{"compound": "In₃GaAl₂Sb₆", "space_group": "P3m1, trigonal", "method": "GGA-PBEsol", "crystal density [g/cm3]": 5.212, "mean distance to the closest neighbouring atom [angstrom]": 2.720, "unit-cell parameter a [angstrom]": 4.480, "cell length c [angstrom]": 21.97, "⟨dNN⟩ (Sb site, 4-fold coordination) [angstrom]": 2.746}
{"compound": "TaTiN₂", "space_group": "Cm, monoclinic", "method": "r²SCAN", "crystal density [g/cm3]": 8.486, "mean distance to the closest neighbouring atom [angstrom]": 1.986, "unit-cell parameter a [angstrom]": 12.72, "cell parameter along the b axis [angstrom]": 3.159, "cell length c [angstrom]": 5.551, "conventional-cell β [deg]": 115.7}
{"compound": "HMnO₂", "space_group": "I4/m, tetragonal", "method": "GGA-PBEsol", "crystal density [g/cm3]": 3.433, "mean distance to the closest neighbouring atom [angstrom]": 1.436, "unit-cell parameter a [angstrom]": 10.82, "cell length c [angstrom]": 2.908, "minimum pair distance r_min around Mn sites [angstrom]": 1.892, "lab value": "HMnO2 (manganite (γ), P21/c): density 4.3 g/cm³"}
{"compound": "anatase titanium dioxide", "system": "under 6 GPa pressure", "method": "r²SCAN", "crystal density [g/cm3]": 3.998, "mean distance to the closest neighbouring atom [angstrom]": 1.917, "minimum pair distance r_min around Ti sites [angstrom]": 1.917, "lab value": "TiO2 (anatase, I41/amd) at ambient pressure: density 3.9 g/cm³"}
{"compound": "WPtS₄", "space_group": "P-6m2, hexagonal", "method": "r2SCAN+D3(BJ)", "crystal density [g/cm3]": 7.521, "mean distance to the closest neighbouring atom [angstrom]": 2.419, "unit-cell parameter a [angstrom]": 3.261, "cell length c [angstrom]": 12.16, "⟨dNN⟩ (Pt site, 6-fold coordination) [angstrom]": 2.410}
{"compound": "LiTaO3", "space_group": "C2/c", "method": "GGA-PBE", "crystal density [g/cm3]": 6.345, "mean distance to the closest neighbouring atom [angstrom]": 1.967, "unit-cell parameter a [angstrom]": 5.599, "cell parameter along the b axis [angstrom]": 8.857, "cell length c [angstrom]": 9.978, "conventional-cell β [deg]": 93.45, "lab value": "LiTaO3 (trigonal, R3c): density 7.45 g/cm³ (single crystal, 298 K)"}
{"compound": "Pt", "space_group": "Fm-3m", "system": "+1.6% biaxial strain in the (001) plane", "method": "GGA-PBEsol", "crystal density [g/cm3]": 21.35, "mean distance to the closest neighbouring atom [angstrom]": 2.762, "shortest bond length from Pt to its first coordination sphere [angstrom]": 2.762, "first-shell Pt bond distance (max.) [angstrom]": 2.815, "ε⊥ (normal to the (001) plane) [%]": -2.260, "lab value": "unstrained Pt (native platinum, Fm-3m): density 21.45 g/cm³"}
{"compound": "CsCl-type potassium bromide", "method": "GGA-PBEsol", "crystal density [g/cm3]": 3.254, "unit-cell parameter a [angstrom]": 3.931, "lab value": "KBr (Fm-3m): density 2.744 g/cm³ (290 K, approximate)"}
{"compound": "FePt₂Li", "space_group": "P4/mmm, tetragonal", "method": "GGA-PBEsol", "remark": "not the ground state", "crystal density [g/cm3]": 14.21, "mean distance to the closest neighbouring atom [angstrom]": 2.605, "unit-cell parameter a [angstrom]": 3.944, "cell length c [angstrom]": 3.404, "⟨dNN⟩ (Li site, 12-fold coordination) [angstrom]": 2.666}
{"compound": "MoPtSe₄", "space_group": "P-6m2, hexagonal", "method": "PBE+D3(BJ)", "crystal density [g/cm3]": 8.363, "mean distance to the closest neighbouring atom [angstrom]": 2.546, "unit-cell parameter a [angstrom]": 3.357, "cell length c [angstrom]": 12.35, "⟨dNN⟩ (Pt site, 6-fold coordination) [angstrom]": 2.546}
{"compound": "Hf3V2N5", "space_group": "R-3m", "method": "GGA-PBEsol", "crystal density [g/cm3]": 11.49, "mean distance to the closest neighbouring atom [angstrom]": 2.151, "unit-cell parameter a [angstrom]": 3.099, "cell length c [angstrom]": 36.88, "⟨dNN⟩ (V site, 6-fold coordination) [angstrom]": 2.124}
{"compound": "Ta2O5", "space_group": "I4/mmm", "method": "GGA-PBEsol", "crystal density [g/cm3]": 5.551, "unit-cell parameter a [angstrom]": 5.251, "cell length c [angstrom]": 9.588, "lab value": "Ta2O5 (α, tetragonal): density 8.37 g/cm³"}
{"compound": "NbZr₃Se₈", "space_group": "Pmm2, orthorhombic", "method": "r2SCAN+D3(BJ)", "crystal density [g/cm3]": 5.609, "mean distance to the closest neighbouring atom [angstrom]": 2.666, "unit-cell parameter a [angstrom]": 3.633, "cell parameter along the b axis [angstrom]": 12.93, "cell length c [angstrom]": 6.293, "⟨dNN⟩ (Zr site, 6-fold coordination) [angstrom]": 2.698}
{"compound": "ZrGeSi₂O₈", "space_group": "C2, monoclinic", "method": "r²SCAN", "crystal density [g/cm3]": 2.956, "mean distance to the closest neighbouring atom [angstrom]": 1.659, "unit-cell parameter a [angstrom]": 7.337, "cell parameter along the b axis [angstrom]": 7.295, "cell length c [angstrom]": 7.306, "conventional-cell β [deg]": 91.03}
{"compound": "rock-salt YN", "space_group": "Fm-3m", "system": "-1.6% uniaxial strain along [110]", "method": "GGA-PBE", "crystal density [g/cm3]": 5.880, "mean distance to the closest neighbouring atom [angstrom]": 2.432, "shortest bond length from N to its first coordination sphere [angstrom]": 2.432, "first-shell N bond distance (max.) [angstrom]": 2.456, "strain averaged over the two transverse directions [%]": 0.316, "lab value": "unstrained YN (Fm-3m): density 5.89 g/cm³ (X-ray density)"}
{"compound": "SrNiO2", "space_group": "Cmcm", "system": "spins alternating (100) planes", "method": "GGA-PBEsol", "crystal density [g/cm3]": 5.411, "mean distance to the closest neighbouring atom [angstrom]": 2.017}
{"compound": "InGa3NAs3", "space_group": "Pmm2", "method": "GGA-PBE", "crystal density [g/cm3]": 5.423, "mean distance to the closest neighbouring atom [angstrom]": 2.258, "unit-cell parameter a [angstrom]": 3.960, "cell parameter along the b axis [angstrom]": 7.856, "cell length c [angstrom]": 5.540, "⟨dNN⟩ (N site, 4-fold coordination) [angstrom]": 2.151}
{"compound": "ordered MgBr₀.₅Cl₁.₅", "space_group": "Pm, monoclinic", "method": "PBE+D3(BJ)", "crystal density [g/cm3]": 2.798, "mean distance to the closest neighbouring atom [angstrom]": 2.530}
{"compound": "thorianite (thorium dioxide)", "system": "+2% (001) biaxial strain", "method": "r²SCAN", "crystal density [g/cm3]": 9.702, "mean distance to the closest neighbouring atom [angstrom]": 2.449, "shortest bond length from Th to its first coordination sphere [angstrom]": 2.449, "first-shell Th bond distance (max.) [angstrom]": 2.449, "ε⊥ (normal to the (001) plane) [%]": -1.165, "lab value": "unstrained ThO2 (face-centred cubic, Fm-3m): density 10 g/cm³"}
{"compound": "Cd₂ZnI₆", "space_group": "P-3m1, trigonal", "method": "PBE+D3(BJ)", "crystal density [g/cm3]": 5.670, "mean distance to the closest neighbouring atom [angstrom]": 2.950, "unit-cell parameter a [angstrom]": 4.168, "cell length c [angstrom]": 20.47, "⟨dNN⟩ (I site, 3-fold coordination) [angstrom]": 2.950}
{"compound": "Cd₃SSeTe", "space_group": "Cm, monoclinic", "method": "GGA-PBE", "crystal density [g/cm3]": 5.218, "mean distance to the closest neighbouring atom [angstrom]": 2.644, "unit-cell parameter a [angstrom]": 14.67, "cell parameter along the b axis [angstrom]": 4.423, "cell length c [angstrom]": 6.239, "conventional-cell β [deg]": 115.1}
{"compound": "parascandolaite (potassium magnesium fluoride)", "system": "+2.4% (001) biaxial strain", "method": "GGA-PBE", "crystal density [g/cm3]": 2.920, "mean distance to the closest neighbouring atom [angstrom]": 2.201, "shortest bond length from Mg to its first coordination sphere [angstrom]": 1.994, "first-shell Mg bond distance (max.) [angstrom]": 2.072, "ε⊥ (normal to the (001) plane) [%]": -1.415, "lab value": "unstrained KMgF3 (perovskite, Pm-3m): density 3.15 g/cm³ (single crystal, 293 K, bulk density)"}
{"compound": "AgLi₂Sb", "space_group": "Fm-3m, cubic", "method": "r²SCAN", "crystal density [g/cm3]": 5.715, "mean distance to the closest neighbouring atom [angstrom]": 2.843, "unit-cell parameter a [angstrom]": 6.566, "⟨dNN⟩ (Ag site, 8-fold coordination) [angstrom]": 2.843}
{"compound": "Ti2Ge2SeS", "space_group": "P4mm", "method": "LDA", "crystal density [g/cm3]": 6.264, "mean distance to the closest neighbouring atom [angstrom]": 2.567, "unit-cell parameter a [angstrom]": 3.496, "cell length c [angstrom]": 7.634, "⟨dNN⟩ (Ti site, 9-fold coordination) [angstrom]": 2.659}
{"compound": "Ir3Pb", "space_group": "Pm-3m", "method": "r²SCAN", "crystal density [g/cm3]": 19.98, "mean distance to the closest neighbouring atom [angstrom]": 2.845, "unit-cell parameter a [angstrom]": 4.023, "⟨dNN⟩ (Pb site, 12-fold coordination) [angstrom]": 2.845}
{"compound": "La₃Ge₂N₃O₄", "space_group": "Immm, orthorhombic", "method": "GGA-PBE", "crystal density [g/cm3]": 7.098, "mean distance to the closest neighbouring atom [angstrom]": 2.147, "unit-cell parameter a [angstrom]": 3.797, "cell parameter along the b axis [angstrom]": 3.882, "cell length c [angstrom]": 21.20, "⟨dNN⟩ (Ge site, 6-fold coordination) [angstrom]": 2.012}
{"compound": "SnPbO₂", "space_group": "Pmn2₁, orthorhombic", "method": "rev-vdW-DF2", "crystal density [g/cm3]": 7.830, "mean distance to the closest neighbouring atom [angstrom]": 2.200, "unit-cell parameter a [angstrom]": 3.473, "cell parameter along the b axis [angstrom]": 11.99, "cell length c [angstrom]": 3.644, "first-shell ⟨d⟩ at the O site [angstrom]": 2.463}
{"compound": "TaMoCN", "space_group": "R3m, rhombohedral", "method": "GGA-PBEsol", "crystal density [g/cm3]": 11.86, "mean distance to the closest neighbouring atom [angstrom]": 2.125, "unit-cell parameter a [angstrom]": 3.102, "cell length c [angstrom]": 15.27, "⟨dNN⟩ (Mo site, 6-fold coordination) [angstrom]": 2.231}
{"compound": "InGa₂N₃", "space_group": "P3m1, trigonal", "method": "GGA-PBEsol", "crystal density [g/cm3]": 6.454, "mean distance to the closest neighbouring atom [angstrom]": 1.969}
{"compound": "L12 TaIr₃", "space_group": "Pm-3m, cubic", "method": "GGA-PBE", "crystal density [g/cm3]": 20.84, "mean distance to the closest neighbouring atom [angstrom]": 2.774, "unit-cell parameter a [angstrom]": 3.923, "⟨dNN⟩ (Ta site, 12-fold coordination) [angstrom]": 2.774, "lab value": "density 20.6 g/cm³ (approximate), a = 3.889 Å (diffraction)"}
{"compound": "CoCu₂Al", "space_group": "P4/mmm, tetragonal", "method": "GGA-PBE", "crystal density [g/cm3]": 7.194, "mean distance to the closest neighbouring atom [angstrom]": 2.513, "unit-cell parameter a [angstrom]": 3.007, "cell length c [angstrom]": 5.438, "⟨dNN⟩ (Co site, 14-fold coordination) [angstrom]": 2.678}
{"compound": "VSi₃", "space_group": "Pm-3n, cubic", "method": "GGA-PBEsol", "crystal density [g/cm3]": 4.245, "mean distance to the closest neighbouring atom [angstrom]": 2.434, "unit-cell parameter a [angstrom]": 4.729, "⟨dNN⟩ (Si site, 14-fold coordination) [angstrom]": 2.748}